* PbCr2GeI2, two-dimensional (2D) nanosheet, +0.5% biaxial strain in its plane: DFT (PBE) maximum spin magnetic moment on a single atom 3.925 μB, E(ε) − E(0) 0.080 meV/atom, mean normal membrane stress (tension positive) 0.297 N/m
* tetragonal FeK2RbF5 [No. 127]: PBE+U maximum spin magnetic moment on a single atom 3.760 μB
* rhombohedral SnMn2NiO6 [No. 146], +3% biaxial strain in the (0001) plane: DFT (PBE) maximum spin magnetic moment on a single atom 4.061 μB, E(ε) − E(0) 16.17 meV/atom, mean in-plane stress (negative in compression) 8.205 GPa
* Mn3TeO6 [R-3], +2% biaxial strain in the (0001) plane: PBE0 (remark: not the ground state) maximum spin magnetic moment on a single atom 4.583 μB
* trigonal PdCo3 [No. 164], +1.5% uniaxial strain along [0001]: DFT (PBEsol) maximum spin magnetic moment on a single atom 1.920 μB, E(ε) − E(0) 2.667 meV/atom, uniaxial tensile stress (negative in compression) 4.825 GPa
* orthorhombic NbW2VS8 [No. 25], +2% uniaxial strain along [100], other dimensions held: DFT (PBE) (remark: doubtful) maximum spin magnetic moment on a single atom 1.179 μB
* monoclinic Fe6Mg2Ca2O13 [No. 6]: r2SCAN meta-GGA maximum spin magnetic moment on a single atom 4.050 μB
* monoclinic VTiHf2O8 [No. 12], -0.8% biaxial strain in the (001) plane: DFT (PBEsol) maximum spin magnetic moment on a single atom 0.957 μB, E(ε) − E(0) 1.506 meV/atom, mean in-plane stress (negative in compression) -2.313 GPa
* ilmenite-type manganese metastannate [No. 148], -1.5% biaxial strain in the (0001) plane: r2SCAN meta-GGA maximum spin magnetic moment on a single atom 4.521 μB, E(ε) − E(0) 5.785 meV/atom, mean in-plane stress (negative in compression) -5.040 GPa
* monoclinic MnCl2 (manganese dichloride) [No. 12]: DFT-LDA maximum spin magnetic moment on a single atom 4.692 μB
* NiRuBr6, two-dimensional (2D) nanosheet: DFT (PBE) maximum spin magnetic moment on a single atom 0.000 μB
* hexagonal VEuSi3 [No. 194]: PBE+U maximum spin magnetic moment on a single atom 6.640 μB
* tetragonal AgCo2F6 [No. 136]: r2SCAN meta-GGA maximum spin magnetic moment on a single atom 2.940 μB
* monoclinic NiFeBa4O8 [No. 7], +2.25% biaxial strain in the (001) plane: HSEsol maximum spin magnetic moment on a single atom 2.975 μB
* cubic Ga12FeY4 [No. 229]: DFT (PBE) maximum spin magnetic moment on a single atom 1.570 μB
* CrSBr (chromium sulfur bromide), two-dimensional (2D) nanosheet: WC maximum spin magnetic moment on a single atom 3.246 μB
* tetragonal TaTiPb2O6 [No. 123], -1% uniaxial strain along [100]: DFT-LDA (remark: doubtful) maximum spin magnetic moment on a single atom 0.001 μB
* cubic AlCr4CuTe8 [No. 216], -2.4% uniaxial strain along [110]: DFT (PBE) maximum spin magnetic moment on a single atom 2.952 μB, E(ε) − E(0) 2.660 meV/atom, uniaxial tensile stress (negative in compression) -1.318 GPa
* Cd4MnS5 [R3m], -2% biaxial strain in the (0001) plane: DFT-LDA maximum spin magnetic moment on a single atom 3.959 μB, E(ε) − E(0) 6.369 meV/atom, mean in-plane stress (negative in compression) -2.136 GPa
* Li2CoCl4 [Cmmm], -4.5% biaxial strain in the (001) plane, other dimensions held: DFT (PBEsol) maximum spin magnetic moment on a single atom 2.432 μB; vs expt.: unstrained Li2CoCl4 (low temperature orthorhombic, Cmmm): ordered moment 2.19 μB (for Co, 3.5 K, neutron powder diffraction)
* NaFeAs3O9 [P-6c2]: PBE+U maximum spin magnetic moment on a single atom 3.760 μB
* Ca2Cr2GeO7 [P-421m]: r2SCAN meta-GGA maximum spin magnetic moment on a single atom 2.740 μB
* CdCl2-type nickel dichloride: r2SCAN meta-GGA maximum spin magnetic moment on a single atom 1.561 μB; vs expt.: ordered moment 2.11 μB (for Ni)
* La2MnN2Cl2 [I4/mmm]: DFT (PBEsol) (remark: doubtful) maximum spin magnetic moment on a single atom 2.729 μB